First-principles data

We ran HSE06+D3 on a 2D slab of monoclinic Sb3AsSe6 (space group P2_1/m, monoclinic) (2-layer slab) and found that its calculated electronic band gap is 0.8 eV.
When the (1 1 0) surface plane of tetragonal Ti2Pt2GaSb (space group I-42d, tetragonal) (6.4 Å thick) is calculated with HSE06, the calculated electronic band gap is 0.0 eV.
We ran HSE06 on the (110) surface of AgCu3 (space group P4/mmm) (5.7 Å film) and found that its calculated electronic band gap is 0.0 eV.
We ran PBEsol+D3(BJ) on monoclinic Sr6TeSe2I6 (space group C2/m, monoclinic) and found that its calculated electronic band gap is 2.8 eV.
We ran HSE06 on the (100) surface of Sr3SiO (space group Pnma) (7.1 Å film) and found that its calculated electronic band gap is 0.5 eV. Experimentally, bulk Sr3SiO (Pnma) has a band gap of 0.84 eV (powder, diffuse reflectance).
We ran r²SCAN+rVV10 on orthorhombic TaTiRu6 (space group Pmm2, orthorhombic) and found that its calculated electronic band gap is 0.0 eV.
We ran r²SCAN on tetragonal TiMoN (space group P4/nmm, tetragonal) and found that its calculated electronic band gap is 0.0 eV.
We ran HSE06 on Pd4PtAg3 (space group Pm) and found that its calculated electronic band gap is 0.0 eV.